Crystal; Symmetry; System; expt.; Theory; Remark; Result
ordered In₁.₅Ga₀.₅O₃; R3; +0.8% biaxial strain in the (10-10) plane; -; PBEsol; -; "lattice constant c 14.34 Å; density 7.030 g/cm³; mean distance to the nearest neighbour 2.054 Å; shortest distance from In to its first shell of neighbours 2.113 Å; longest distance from In to its first shell of neighbours 2.297 Å; strain normal to the (10-10) plane -0.708 %"
Al₂InN₃; Immm; -; -; rev-vdW-DF2; doubtful: it includes the strain energy of another functional's geometry; formation energy -0.70 eV per atom
Al2AsSb; P3m1; -; -; PBE+D3; -; calculated smallest direct gap 0.583 eV
RuCu2Al6; I4/mmm; -; -; vdW-DF-cx; -; density of states within about 0.2 eV of the Fermi level 0.434 states/eV per atom
SnGeSi₂O₈; Cmm2; -; -; SevenNet-l3i5+D3(BJ) (machine-learned potential); -; volume 9.3 Å³ per atom
WTi₂VS₈; Cmm2; +3.6% biaxial strain in the (001) plane, other dimensions held; -; PBEsol; -; "density of states within about 0.4 eV of the Fermi level 0.608 states/eV per atom; energy relative to the unstrained cell 33.34 meV/atom; mean in-plane stress, positive in tension 7.448 GPa"
WSiC2; P3m1; -; -; PBE; -; volume 11.8 Å³ per atom
Bi₂TiAlO₆; Amm2; -; -; PBEsol; -; formation energy -2.14 eV per atom
TaWSe4; P-6m2; -2% uniaxial strain along [11-20]; -; LDA; -; density of states within about 0.2 eV of the Fermi level 0.441 states/eV per atom
Al₃AsSb₂; Imm2; -3% biaxial strain in the (001) plane; -; PBE; -; lowest optical phonon at the zone centre (negative if imaginary) 60.96 cm⁻¹
Ti₂Sn; P6₃/mmc; at 10 GPa; -; PBEsol; -; calculated band gap 0.00 eV
MoTe₂; -; two-dimensional crystal; -; r2SCAN; -; ionization potential 5.06 eV
LaAlO₃; P6₃/mmc; -; LaAlO3 (Pm-3m): volume = 11.11 Å³/atom (diffraction); SevenNet-l3i5 (machine-learned potential); -; volume 13.7 Å³ per atom
Zr₂CN; P3m1; -; -; PET-OMAD-S (machine-learned potential); -; formation energy -1.50 eV per atom
SnSiS₂Se₂; -; two-dimensional crystal, +2.4% biaxial strain in its plane; -; PBEsol+D3(BJ); doubtful; ionization potential 5.79 eV
NiSiN₂; P3m1; +1.5% shear strain between [11-20] and [0001]; -; PBE; doubtful: it includes the strain energy of another functional's geometry; energy relative to the unstrained cell 0.543 meV/atom
Fe₃Al₃S₄O₄; R3m; -; -; PBEsol; doubtful: it includes the strain energy of another functional's geometry; formation energy -1.22 eV per atom
Sn₂Ge₂SeSTe₂; Pm; +3% biaxial strain in the (001) plane; -; GW (G0W0@PBEsol); doubtful: the step to a band edge, which was taken from another method's bands, may not hold here; calculated smallest direct gap 0.491 eV
Mg2GeO2Se2; Cm; -4.5% uniaxial strain along [010]; -; PET-OMAD-S (machine-learned potential); -; volume 19.1 Å³ per atom
Be₃InPBi₂; P-6m2; -; -; MACE-MPA-0 (machine-learned potential); doubtful: it relaxed to a cell whose proportions differ from the given one's by over 8%; formation energy 0.18 eV per atom
Ni₂Ag₃Al₃; P4mm; -; -; PBE; -; calculated band gap 0.00 eV
NaLaZr₂O₆; Pmma; +1.2% biaxial strain in the (010) plane; -; PBE; -; "energy relative to the unstrained cell 3.549 meV/atom; mean in-plane stress, positive in tension 3.491 GPa"
Hf₄Zr₃Mn; Pmm2; +1.12% shear strain between [001] and [010]; -; BLYP; -; calculated band gap 0.00 eV
Zn₃AlPAs₂; P-6m2; -; -; r2SCAN; -; volume 19.6 Å³ per atom